r²SCAN+U+rVV10 run on MnC2O4 in No. 14 finished: density ρ = 3.19 g cm⁻³, energy above the convex hull of competing phases = 94 meV/atom
DFT-PBE run on CdSrSiS4 in No. 40 finished: atomic volume = 24.7 A^3/atom
DFT-r2SCAN run on HfO2 (hafnia) in No. 139 finished: E_f = -3.58 eV/atom; vs measured: HfO2 (phase not stated): formation enthalpy = -1113.5 kJ/mol (298 K)
DFT-r2SCAN run on Al4IrRh3 in No. 123 finished: total magnetic moment per atom = 0.00 μB/atom
DFT-r2SCAN run on V4TaP5 in No. 187 finished: total magnetic moment per atom = 0.00 μB/atom
r²SCAN+U run on Y2FeRuO7 in Imma finished: largest site-resolved magnetic moment = 3.95 μB, net magnetization = 0.18 T, magnitude of the spin polarisation P at the Fermi energy = 100 %, energy change from FM to the most stable non-FM ordering = -150 meV per magnetic atom
DFT-r2SCAN run on ZnCuTb in No. 44 finished: density ρ = 8.57 g cm⁻³, energy above the convex hull of competing phases = 10 meV/atom, total DOS at the Fermi energy = 0.63 per eV per atom
DFT-PBE run on AuRb3Se2 in No. 72 finished: density ρ = 4.05 g cm⁻³, energy above the convex hull of competing phases = 79 meV/atom, cohesive energy E_c = 2.66 eV/atom
DFT-PBE run on NaS3 (sodium hexasulfide) in No. 15 finished: E_f = -0.42 eV/atom
r²SCAN+U run on MoHgF6 in No. 148 finished: calculated energy band gap = 1.71 eV
rev-vdW-DF2 run on SbSiSe3 in No. 148 finished: density ρ = 4.86 g cm⁻³, energy above the convex hull of competing phases = -4 meV/atom
r²SCAN+rVV10 run on Zr2SbSe5I in C2/m, no spin finished: atomic volume = 28.5 A^3/atom
DFT-PBE run on W2AlLiN4 in No. 164 finished: calculated energy band gap = 0.23 eV
r²SCAN+rVV10 run on NbVO3F3 in C2 (remark: the magnetic order is undecided) finished: largest site-resolved magnetic moment = 1.51 μB, net magnetization = 0.08 T, energy change from FM to the most stable non-FM ordering = 0.0 meV per magnetic atom
DFT-r2SCAN run on NiPaSi in No. 194 finished: shear modulus μ = 61 GPa, elastic modulus = 162 GPa
DFT-PBE run on SnBaS2 in No. 14 finished: calculated energy band gap = 1.61 eV; vs measured: band gap = 2.4 eV (monoclinic)
DFT-r2SCAN run on SnPdTi in No. 62, no spin finished: density ρ = 8.35 g cm⁻³, cohesive energy E_c = 4.50 eV/atom, total DOS at the Fermi energy = 0.185 per eV per atom
r²SCAN+rVV10 run on orthorhombic potassium calcium chloride finished: atomic volume = 27.9 A^3/atom
DFT-r2SCAN run on Au2Gd in No. 70 finished: density ρ = 13.91 g cm⁻³, energy above the convex hull of competing phases = 108 meV/atom, cohesive energy E_c = 4.37 eV/atom, total DOS at the Fermi energy = 0.54 per eV per atom
r²SCANh run on ilmenite CdTiO3 in R-3 finished: atomic volume = 11.7 A^3/atom; vs measured: volume = 11.85 Å³/atom (diffraction)
DFT-r2SCAN run on Re4CoOs2Ir in Amm2 finished: E_f = -0.11 eV/atom
r²SCANh run on NaV2O4 in Pnma finished: E_f = -2.64 eV/atom
DFT-r2SCAN run on BAsH2 in No. 156 finished: density ρ = 2.82 g cm⁻³, cohesive energy E_c = 3.50 eV/atom
r²SCAN+U run on VFeF6 in No. 225 finished: total magnetic moment per atom = 0.38 μB/atom
DFT-HSE06 run on Li2AgSb in Fm-3m finished: calculated energy band gap = 0.00 eV
DFT-r2SCAN run on BiRh4Pm in No. 216 finished: density ρ = 11.83 g cm⁻³, energy above the convex hull of competing phases = 69 meV/atom, total DOS at the Fermi energy = 0.48 per eV per atom
DFT-PBE run on Tl2SiBr6 in No. 225 finished: density ρ = 5.32 g cm⁻³, energy above the convex hull of competing phases = 111 meV/atom, cohesive energy E_c = 2.62 eV/atom
DFT-r2SCAN run on CrMn3ZnS5 in No. 5 finished: total magnetic moment per atom = 0.00 μB/atom
r²SCAN+rVV10 run on Hg3Sr in No. 194 finished: density ρ = 10.86 g cm⁻³, energy above the convex hull of competing phases = -11 meV/atom, cohesive energy E_c = 1.52 eV/atom, total DOS at the Fermi energy = 0.50 per eV per atom
DFT-r2SCAN run on TaCs3Te5 in No. 36 finished: E_f = -0.87 eV/atom
DFT-r2SCAN run on Fe6InGaSn2 in R3m finished: largest site-resolved magnetic moment = 2.64 μB, net magnetization = 1.06 T, magnitude of the spin polarisation P at the Fermi energy = 15 %, energy change from FM to the most stable non-FM ordering = 13 meV per magnetic atom
DFT-r2SCAN run on Tl2Sc6B in No. 164 finished: largest site-resolved magnetic moment = 0.07 μB, net magnetization = 0.05 T, magnitude of the spin polarisation P at the Fermi energy = 74 %, energy change from FM to the most stable non-FM ordering = 10 meV per magnetic atom